Computed values

## Sc-Ti-Rh compound ScTiRh (P4/nmm), on the lattice of ScTiCu
HSE06 results
density of states within about 0.2 eV of the Fermi level: 0.408 states/eV per atom

## Pd-Au-Zn compound Pd$_{2}$AuZn$_{3}$ (P4/mmm), +0.5% biaxial strain in the (001) plane
vdW-DF3-opt1 results
density of states within about 0.2 eV of the Fermi level: 0.288 states/eV per atom
energy relative to the unstrained cell: 0.306 meV/atom
mean in-plane stress, positive in tension: 0.351 GPa

## hafnium tin antimonide Hf$_{2}$SnSb$_{3}$ (P$\bar{4}$m2), +1.5% biaxial strain in the (100) plane
HSE06 results
density of states within about 0.2 eV of the Fermi level: 0.326 states/eV per atom
energy relative to the unstrained cell: 5.360 meV/atom
mean in-plane stress, positive in tension: 2.281 GPa

## strontium gold silicide Sr$_{2}$Au$_{3}$Si (R$\bar{3}$m)
r2SCAN-L results
density of states within about 0.2 eV of the Fermi level: 0.381 states/eV per atom

## Ta-Fe-Co compound Ta$_{4}$FeCo (I422)
TM results
density of states within about 0.2 eV of the Fermi level: 0.991 states/eV per atom

## Ti-Pd-In compound Ti$_{2}$PdIn (P4/mmm)
PBEsol results
density of states within about 0.2 eV of the Fermi level: 1.075 states/eV per atom
mean Fermi velocity: 3.429 10⁵ m/s
shear modulus (Hill average): 47.03 GPa
Young's modulus (Hill average): 126.7 GPa
elastic constant C11: 167.6 GPa
elastic constant C12: 128.9 GPa

## In$_{2}$NAs (P3m1), +3% biaxial strain in the (10-10) plane
HSE06 results
density of states within about 0.2 eV of the Fermi level: 0.122 states/eV per atom

## Ba-Cu-Al compound BaCuAl$_{3}$ (I4mm)
PBEsol results
density of states within about 0.2 eV of the Fermi level: 0.473 states/eV per atom
shear modulus (Hill average): 36.57 GPa
Young's modulus (Hill average): 91.71 GPa
elastic constant C11: 114.9 GPa
elastic constant C12: 20.19 GPa
elastic constant C13: 50.54 GPa

## Zn-Au-Cu compound Zn$_{5}$AuCu$_{2}$ (I4/mmm)
rMS-RPBEl results
density of states within about 0.2 eV of the Fermi level: 0.232 states/eV per atom

## copper vanadium sulfide Cu$_{3}$VS$_{4}$ (P$\bar{4}$3m)
LDA results
density of states within about 0.2 eV of the Fermi level: 0.208 states/eV per atom

## Nb-Ir-Co compound Nb$_{2}$IrCo$_{3}$ (R$\bar{3}$m)
r²SCAN results
density of states within about 0.2 eV of the Fermi level: 1.470 states/eV per atom

## Hf-Zr-Zn-In compound HfZrZnIn (I4/mmm), at 15 GPa
LDA results
density of states within about 0.2 eV of the Fermi level: 0.662 states/eV per atom

## nickel zinc telluride NiZnTe (P4/nmm)
r2SCAN+rVV10 results
density of states within about 0.2 eV of the Fermi level: 0.193 states/eV per atom

## Ti-Nb compound TiNb$_{3}$ (P4/mmm)
SG4 results
density of states within about 0.2 eV of the Fermi level: 1.639 states/eV per atom
mean Fermi velocity: 4.047 10⁵ m/s
shear modulus (Hill average): 35.73 GPa
Young's modulus (Hill average): 99.96 GPa
elastic constant C11: 209.9 GPa
elastic constant C12: 150.9 GPa
experiment: Ti0.25Nb0.75 (alloy, Im-3m): Young's modulus = 104 GPa (298 K, dynamic impact)

## La2Zn2Sn (Immm)
optB88-vdW results
density of states within about 0.2 eV of the Fermi level: 1.076 states/eV per atom

## Ru-Cu compound Ru$_{5}$Cu$_{3}$ (P$\bar{6}$m2)
r2SCAN-L results
density of states within about 0.2 eV of the Fermi level: 0.754 states/eV per atom

## cobalt nitride Co$_{2}$N (Pnnm)
r2SCAN+SOC results
density of states within about 0.2 eV of the Fermi level: 0.806 states/eV per atom

## manganese cobalt boride Mn$_{2}$CoB$_{2}$ (Cmmm)
vdW-DF-cx results
density of states within about 0.2 eV of the Fermi level: 0.712 states/eV per atom
spin polarisation near the Fermi level: -29.68 %
largest spin moment on one atom: 2.050 μB

## Ta2VSi2Ge (Cmmm)
HSE06 results
density of states within about 0.2 eV of the Fermi level: 0.385 states/eV per atom

## TiVSiGe$_{3}$ (C2)
HSE12+SOC results
density of states within about 0.2 eV of the Fermi level: 0.238 states/eV per atom

## ordered VGe$_{0.5}$Si$_{1.5}$ (Amm2)
r²SCAN results
density of states within about 0.2 eV of the Fermi level: 0.397 states/eV per atom
Drude plasma energy (mean over directions): 4.837 eV
resistivity times mean free path, ρλ (mean over directions): 11.91 10⁻¹⁶ Ω m²

## titanium aluminum germanide TiAlGe (P$\bar{6}$2m), on the lattice of ScAlGe
PBEsol results
density of states within about 0.2 eV of the Fermi level: 0.887 states/eV per atom
spin polarisation near the Fermi level: 7.63 %
largest spin moment on one atom: 0.141 μB

## Ta-Zn-Pd compound Ta$_{4}$ZnPd$_{5}$ (Cmmm)
r2SCAN+rVV10 results
density of states within about 0.2 eV of the Fermi level: 0.742 states/eV per atom

## γ′-Ni3Al (Pm-3m), +2% uniaxial strain along [001], other dimensions held
LDA+SOC results
density of states within about 0.2 eV of the Fermi level: 1.060 states/eV per atom
largest spin moment on one atom: 0.203 μB
largest orbital moment on one atom, in size: 0.013 μB
experiment: unstrained Ni3Al (cubic Cu3Au type (L1_2), Pm-3m): ordered moment = 0.075 μB (for Ni, magnetisation)

## FePd2Cu (P4/mmm), +1.5% uniaxial strain along [001]
rev-vdW-DF2 results
density of states within about 0.2 eV of the Fermi level: 0.691 states/eV per atom
mean Fermi velocity: 4.411 10⁵ m/s
spin polarisation near the Fermi level: -50.88 %
largest spin moment on one atom: 2.943 μB
energy relative to the unstrained cell: 0.642 meV/atom
uniaxial stress, positive in tension: 1.262 GPa

## Hf-Ga compound Hf$_{3}$Ga (Pm$\bar{3}$n)
HSE06 results
density of states within about 0.2 eV of the Fermi level: 0.624 states/eV per atom

## cobalt hafnium silicide Co$_{2}$HfSi$_{2}$ (I4/mmm), -1% biaxial strain in the (110) plane
PBEsol results
density of states within about 0.2 eV of the Fermi level: 0.512 states/eV per atom
energy relative to the unstrained cell: 3.646 meV/atom
mean in-plane stress, positive in tension: -4.493 GPa

## Al$_{2}$Ga$_{3}$N$_{4}$P (R3m), +1% biaxial strain in the (10-10) plane, other dimensions held
r2SCAN+D3(BJ) results
density of states within about 0.2 eV of the Fermi level: 0.064 states/eV per atom
energy relative to the unstrained cell: 3.013 meV/atom
mean in-plane stress, positive in tension: 3.901 GPa

## Ba-Ag-Zn compound BaAg$_{2}$Zn (R$\bar{3}$m)
PBEsol results
density of states within about 0.2 eV of the Fermi level: 0.513 states/eV per atom
mean Fermi velocity: 6.003 10⁵ m/s
shear modulus (Hill average): 18.72 GPa
Young's modulus (Hill average): 49.24 GPa
elastic constant C11: 89.10 GPa
elastic constant C12: 39.98 GPa

## tin molybdenum sulfide SnMoS$_{4}$ (Cm), +4.5% biaxial strain in the (100) plane, other dimensions held
TM results
density of states within about 0.2 eV of the Fermi level: 0.363 states/eV per atom

## Ti-Ni-Ru compound TiNiRu$_{5}$ (P4/mmm)
PBEsol results
density of states within about 0.2 eV of the Fermi level: 1.263 states/eV per atom
shear modulus (Hill average): 63.24 GPa
Young's modulus (Hill average): 174.9 GPa
elastic constant C11: 315.2 GPa
elastic constant C12: 254.2 GPa
elastic constant C13: 217.3 GPa

## La$_{2}$AsTe (R$\bar{3}$m), -1% biaxial strain in the (11-20) plane
HSE06 results
density of states within about 0.2 eV of the Fermi level: 0.362 states/eV per atom
mean Fermi velocity: 6.523 10⁵ m/s
energy relative to the unstrained cell: 2.421 meV/atom
mean in-plane stress, positive in tension: -1.257 GPa